According to PBEsol, HfTiInN in P-3m1 has an E_f of -1.2 eV per atom.
At the HSE06 level, Nb incorporated on the Ta sublattice in HfZrTaSi6 in P2 (substitution level 1/4) (remark: doubtful: it includes the strain energy of another functional's geometry) shows a substitution energy E_sub of -0.2 eV.
Experimentally, MoCo3 (P63/mmc) has a formation enthalpy of -21.2 kJ/mol, or -0.05493 eV/atom (298 K, solid-electrolyte emf data). According to WC, D019 MoCo3 in P63/mmc (remark: doubtful: it includes the strain energy of another functional's geometry) has an E_f of -0.1 eV per atom.
According to PBEsol, the (110) surface of TiVZn4 in P4/mmm (7.7 Å thick film) has a DOS near EF (about ±0.2 eV) of 0.710 states/eV per atom, a spin polarisation in the vicinity of the Fermi level of -8.19 % and a max. atomic spin moment ms of 0.771 μB.
At the PBEsol+D3 level, Ga incorporated on the Mg sublattice in MgZn4S4Se in Imm2 (substitution level 1/5) shows a net spin magnetic moment per cell of 0.910 μB and a max. atomic spin moment ms of 0.272 μB.
According to r2SCAN, Cl substituting for O in Sn2CN2O in Pccn (1 in 8) has a computed maximum bandgap in the neighbourhood of the Fermi energy of 0.681 eV and a computed E_gap (HOMO-LUMO) of 0.681 eV.
According to r2SCAN, Cu incorporated on the Pt sublattice in MnP-type PtSi (25% Cu doping) has a DOS near EF (about ±0.4 eV) of 0.270 states/eV per atom.
According to HSE06, a neutral vacancy on the S sublattice (next to 2 Co and 2 Cu) in Co3Cu3S8 in R-3m (28-atom supercell) has a DOS near EF (about ±0.4 eV) of 0.235 states/eV per atom.